Calculated properties

r²SCAN predicts that Na6LiAl3Ge2O12 in P1 has a density of 3.17 g/cm³, an energy above competing phases of 37 meV/atom and a cohesive energy of 4.90 eV/atom. BEEF-vdW gives AuCu3-type YPt3 (compare: elements) a formation energy in BEEF-vdW of -1.008 eV per atom and a spread of the formation energy over BEEF-vdW's ensemble of 0.108 eV per atom. As measured, it has a formation enthalpy of -347.6 kJ/mol (direct synthesis calorimetry). r²SCAN gives a hexagonal Li2Hf3N4(0001) slab in P6_3mc, no. 186 a surface energy of 0.45 J/m². r²SCAN gives tetragonal NaSr2Co8Be6Si2 in P4/mmm, no. 123 a largest atomic moment of 1.07 μB, a magnetisation of 0.00 T, a size of the spin polarisation at Fermi level of 0.00 % and a lead of parallel spins over the best other order of -16 meV per magnetic atom. r²SCAN predicts that an orthorhombic NiPdCuIn(111) slab in Pmmm, no. 47 (nonmagnetic calculation) has a surface energy of 1.32 J/m². r²SCAN predicts that a tetragonal Cu6GaGe(113) slab in P4/mmm, no. 123 has a work function of 4.74 eV. r²SCAN gives trigonal Mg4PoSe3 in P-3m1, no. 164 a shear modulus of 39 GPa and a Young's modulus of 96 GPa. r²SCAN predicts that MgAl2GeO6 in R3 has a bulk modulus of 227 GPa. r²SCAN+rVV10 predicts that tetragonal CsAl3Sb2Te2 in I-4m2, no. 119 has a net magnetic moment of 0.00 μB per atom. HSE predicts that YCrO4 in I41/amd has a largest atomic moment of 0.77 μB, a magnetisation of 0.00 T and a lead of parallel spins over the best other order of -3 meV per magnetic atom. r²SCAN+rVV10 predicts that orthorhombic CdPdSn2O7 in Cmcm, no. 63 has a net magnetic moment of 0.00 μB per atom. r²SCAN+rVV10 gives BaLa2O4 in Cmc21 a net magnetic moment of 0.00 μB per atom.